Within r²SCAN+rVV10, SnIn2Se4 (R3m) (R3m order with 10% unlike pairs) is found to have a density ρ of 6.117 g/cm³, a mean distance to the closest neighbouring atom of 2.751 angstrom, an a of 4.004 angstrom and a c-axis lattice parameter of 77.91 angstrom.
CaGaPt2Sn (P4/nmm, #129) was studied in DFT-PBEsol, where its E_f equals -0.78 eV atom⁻¹.
GaN2Sc (P3m1, #156) (3 GPa) was studied in GLLB-SC, where its reciprocal of the direction-averaged inverse hole effective mass equals 2.798 mₑ.
Within DFT-PBEsol, Ba2CuFeO3S (P4/nmm) (remark: doubtful: a reported test of magnetic order or of stability may not show what is said of it) is found to have a net magnetization of 0.56 μ_B/atom.
Within rMS-RPBEl, Fe3In (P63/mmc, #194) (parallel spin alignment) is found to have a net magnetization of 1.86 μ_B/atom.
Within DFT-r2SCAN, Ag3Mg5 (Cmmm, #65) is found to have an a of 6.743 angstrom, a cell length b of 9.450 angstrom, a c-axis lattice parameter of 4.706 angstrom, a density ρ of 4.930 g/cm³ and a mean distance to the closest neighbouring atom of 2.859 angstrom.
Y2S3 (yttrium sulfide) (Fddd, #70) (+2% biaxial strain parallel to (001)) was studied in CHGNet 0.3.0 (machine-learned potential), where its average volume per atom equals 27.1 Å³/atom. In the lab, unstrained Y2S3 (P21/m) shows a volume of 23.57 Å³/atom (293 K, diffraction).
Within DFT-PBEsol, CaN2Sn (P4/nmm, #129) (remark: doubtful) is found to have an orientationally averaged electronic relative permittivity ε_r,∞ of 7.041 and a direction-averaged n(0) of 2.654.
Within DFT-r2SCAN, Sc4RhCu2Pb (R-3m) is found to have a density ρ of 6.822 g/cm³, a mean distance to the closest neighbouring atom of 2.729 angstrom, an a of 4.716 angstrom, a c-axis lattice parameter of 23.40 angstrom and an average Pb-site bond length (14 nearest neighbors) of 3.171 angstrom.
Within DFT-PBEsol, Al3IrNb2 (P63/mmc, #194) is found to have a near-Fermi-level density of states (DOS, window half-width ≈ 0.4 eV) of 0.533 states/eV per atom.
Within HSE06+D3(BJ), MoTe8W3 (Pm, #6) is found to have a calculated electronic band gap of 0.00 eV.
CoMn2Sn (F-43m, #216) was studied in GW (G0W0 from PBEsol), where its near-Fermi-level density of states (DOS, window half-width ≈ 0.2 eV) equals 0.982 states/eV per atom and its spin polarization around the Fermi energy equals -47.41 %.
Within DFT-PBEsol, Ti3N2 (R-3c) is found to have an average volume per atom of 10.9 Å³/atom.
Within DFT-PBEsol, InPbSb (P63mc, #186) (-1.5% biaxial strain parallel to (0001)) is found to have a near-Fermi-level density of states (DOS, window half-width ≈ 0.2 eV) of 0.405 states/eV per atom, a strain-induced change in total energy of 2.575 meV per atom and a ⟨σ_∥⟩ (tension positive) of -0.965 GPa.
C7Si4Ti3 (R3m, #160) was studied in SevenNet-0 (machine-learned potential), where its E_f equals -0.25 eV atom⁻¹.
PtSiZr (Pnma, #62) (+2% strain applied along the [001] axis) was studied in DFT-r2SCAN, where its a equals 6.602 angstrom, its cell length b equals 3.886 angstrom, its c-axis lattice parameter equals 7.715 angstrom, its density ρ equals 10.55 g/cm³, its mean distance to the closest neighbouring atom equals 2.583 angstrom and its minimum distance from Pt to its nearest neighbors equals 2.494 angstrom. Measurements on PtSiZr (Pnma) find a = 6.597, b = 3.902, c = 7.54 Å (powder XRD, on the paper's own axes).